Simulation summary

1. tetragonal SrCN2 in I4/mcm: r2SCANh formation energy per atom -0.95 eV per atom [expt.: SrCN2 (phase not stated): formation enthalpy -72.5 kcal/mol, or -0.786 eV/atom (298 K)]
2. montroydite (HgO) in Pnma: r2SCAN+U D_calc 10.74 g/cm³ [expt.: density 11.14 g/cm³ (293 K, red form)]
3. Ag3AuSb4Te4 in Pc, temperature: 600, bands: hse06, carriers: holes, doping: 19: strained cells' stresses (r2SCAN+rVV10) longitudinal modulus used as AMSET input 60 GPa
4. rhombohedral W6Mo in R-3m: r2SCAN+D4 volume 15.8 A^3/atom
5. ReGaGe in I4mm: r2SCAN+rVV10 volume 14.3 A^3/atom
6. monoclinic Na4Li2Lu4O9 in P21/m: HSE06 hybrid DFT formation energy per atom -2.65 eV per atom
7. hexagonal SrGaSn in P63/mmc: r2SCAN meta-GGA volume 28.4 A^3/atom [expt.: volume 27.91 Å³/atom (diffraction)]
8. hexagonal BaTiO3 in P63/mmc: r2SCANh theoretical energy band gap 3.09 eV [expt.: BaTiO3 (tetragonal, P4mm): band gap 3.3 eV]
9. Ag2AlBSe4 in I-4: strained cells' levels (r2SCAN, without spin-orbit coupling) conduction-band deformation potential 6.1 eV
10. TlGaP2 in I-42d, bands: hse06, direction: fastest, kelvin: 300, field: 20, length: 50, mass: 0.1: ensemble Monte Carlo (on r2SCAN's valleys corrected by HSE06, with an input set by hand) (remark: with an input chosen by hand) electron peak velocity v_peak 1.85 10⁷ cm/s, electric field to reach 90% of the maximum electron drift velocity 9.1 kV/cm, field strength at which the electron drift velocity v_d peaks 13 kV/cm, relative decrease in electron velocity between the peak-velocity field and twice that field 24 %, electron drift velocity v_d at E = 20 kV/cm 1.62 10⁷ cm/s, average electron energy at 20 kV/cm 0.358 eV
11. orthorhombic Sr9Y2O12 in Cmmm: HSE06 hybrid DFT theoretical energy band gap 4.60 eV
12. CuZn2AlS4 in I-4: r2SCAN meta-GGA D_calc 3.83 g/cm³, energy relative to the most stable decomposition products 3 meV atom⁻¹, cohesive energy of the solid 3.74 eV per atom
13. Cu2H in P-3m1: r2SCAN+rVV10 formation energy per atom 0.10 eV per atom
14. trigonal CaAs2O6 in P-31m: HSE06 hybrid DFT total magnetic moment per atom 0.00 μB/atom
15. monoclinic Cu3PSe3S in Cm: HSE06 hybrid DFT theoretical lowest direct bandgap 1.51 eV, D_calc 5.10 g/cm³, energy relative to the most stable decomposition products 15 meV atom⁻¹
16. tetragonal TiMo7 in P4/mmm, spin-orbit: if heavy: r2SCAN meta-GGA electrical resistivity of a square nanowire 8 nm wide at 300 K (r2SCAN, with any SOC correction) 16.6 μΩ cm